Within PBEsol+DMFT, Ge3Nb3N4O6 (space group Amm2) is found to have a calculated band gap E_g of 0.00 eV. AuRbS₂O₈ (space group P1̄, #2) was studied in HSE06 hybrid DFT, where its calculated band gap E_g equals 3.56 eV. Within DFT-LDA, 3R-NbS₂ (space group R3m, #160) (+3% uniaxial strain parallel to [112̄0]) is found to have a calculated band gap E_g of 0.00 eV. Measurements on unstrained NbS2 (phase not stated) find a band gap of 0 eV (a metal, no gap). Within HSE12+SOC, Ir₂Ti₄Si₃Ge (space group Amm2, #38) is found to have a calculated band gap E_g of 0.00 eV. Ta₂Mg₂SrO₈ (space group R3m, #160) (at the lattice parameters of SrMg₂V₂O₈) was studied in PBEsol+U, where its calculated band gap E_g equals 3.32 eV. ZnCd₃S₄ (space group R3̄m, #166) was studied in HSE06 hybrid DFT, where its calculated band gap E_g equals 1.09 eV. Ca2CdO3 (space group P-3m1) (on the lattice of Ca2MgO3) was studied in HSE06 hybrid DFT, where its calculated band gap E_g equals 4.43 eV. Within rVV10, Sr8Ir4CoCu3 (space group R3m) is found to have a calculated band gap E_g of 0.00 eV. Within HSE12s, La₂SiO₅ (space group C2/c, #15) is found to have a calculated band gap E_g of 5.78 eV. Experiment gives La2SiO5 (P21/c) an optical gap of 4.94 eV (undoped, indirect Tauc plot, diffuse reflectance). Within DFT (PBEsol), AlIn₆As₅Sb₂ (space group R3m, #160) (at the lattice parameters of In₆AlP₅Sb₂) is found to have a calculated band gap E_g of 0.00 eV. Within r2SCAN meta-GGA, a sheet of TiSe2 is found to have a calculated band gap E_g of 0.00 eV. Al₄Ru₆SiGe (space group C2/m, #12) (+1% uniaxial strain parallel to [100]) was studied in DFT (PBEsol), where its calculated band gap E_g equals 0.00 eV. Within r2SCAN meta-GGA, VFe2Al (space group P4/mmm) is found to have a calculated band gap E_g of 0.00 eV. Within DD-r²SCANH, BeZn3Se4 (space group P-43m) (+1.5% uniaxial strain along [001]) is found to have a calculated band gap E_g of 3.32 eV. Within TASK, Sb₄Se₃ (space group R3̄m, #166) (under biaxial strain of +3% in the (0001) plane) is found to have a calculated band gap E_g of 0.00 eV. Within HSE06 hybrid DFT, Na₆Si₂O₇ (space group P2/c, #13) (under biaxial strain of +1% in the (001) plane) is found to have a calculated band gap E_g of 5.01 eV. C₂As₄O₄Se₃ (space group C2/c, #15) was studied in HSE06+D3, where its calculated band gap E_g equals 1.57 eV. A 2D sheet of MoNbS₄ (+1% equibiaxial in-plane strain) was studied in r²SCAN+rVV10, where its calculated band gap E_g equals 0.00 eV. Within r2SCAN meta-GGA, Ni₃Se₄ (space group Fd3̄m, #227) (under biaxial strain of +1% in the (001) plane) is found to have a calculated band gap E_g of 0.00 eV. In experiments on unstrained Ni3Se4 (C2/m), the band gap is 0 eV (metallic, no gap). Bi₂SbGaS₆ (space group R3m, #160) was studied in TPSSh, where its calculated band gap E_g equals 1.17 eV. Within DFT-LDA, Sn₂CuAu₇Ag (space group Cm, #8) (-1.5% uniaxial strain parallel to [100]) is found to have a calculated band gap E_g of 0.00 eV. Within HSE06 hybrid DFT, ReCs₂F₆ (space group P3̄m1, #164) (under biaxial strain of -1.5% in the (0001) plane) is found to have a calculated band gap E_g of 4.23 eV. C₂₀H₁₇ClN₂O₄ (space group P1, #1) (P = 3 GPa) was studied in HSE06+D3(BJ), where its calculated band gap E_g equals 3.90 eV. HgCuAgSiS₄ (space group I4̄, #82) was studied in r2SCAN meta-GGA, where its calculated band gap E_g equals 0.61 eV.